Computed values

- BaAgCl6 in No. 166: DFT (PBEsol) volume per atom 25.0 Å³ per atom
- Pb2Hg2SeTe3 in No. 8: DFT (PBEsol) (remark: doubtful: it relaxed to a cell whose proportions differ from the given one's by over 8%) volume per atom 33.0 Å³ per atom
- Ge5Si2 in No. 160, at p = 4.5 GPa: Tersoff (force field) volume per atom 20.8 Å³ per atom
- CsRb2TcO4 in No. 82: DFT (PBEsol) volume per atom 21.9 Å³ per atom
- Ca5Mg4Al in No. 123: PET-OMAD-S (machine-learned potential) volume per atom 28.9 Å³ per atom
- alpha-MnMoO4-type CrVO4: r2SCAN meta-GGA volume per atom 11.8 Å³ per atom [measured: volume 11.66 Å³/atom (293 K, diffraction)]
- MgLa2Co2 in No. 65, -1.2% uniaxial deformation along [001]: SevenNet-l3i5 (machine-learned potential) volume per atom 23.5 Å³ per atom
- AgInS2 in No. 166, at p = 4 GPa: PET-MAD-S 1.6 (machine-learned potential) volume per atom 19.0 Å³ per atom [measured: AgInS2 (R-3m) at ambient pressure: volume 19.76 Å³/atom (diffraction)]
- MoNi4 in No. 87, +2% equibiaxial strain in (110): DFT (PBEsol) volume per atom 11.4 Å³ per atom [measured: unstrained MoNi4 (I4/m): volume 11.66 Å³/atom (diffraction)]
- Al2InAs3 in No. 36, -1.5% uniaxial deformation along [001]: MACE-MPA-0 (machine-learned potential) volume per atom 25.1 Å³ per atom
- Ti2MnFeIr2Al2 in No. 115: DFT-LDA volume per atom 12.8 Å³ per atom
- wolframite-type NiMoO4 in P2/c, +1.6% uniaxial strain along [010]: r2SCAN meta-GGA volume per atom 10.6 Å³ per atom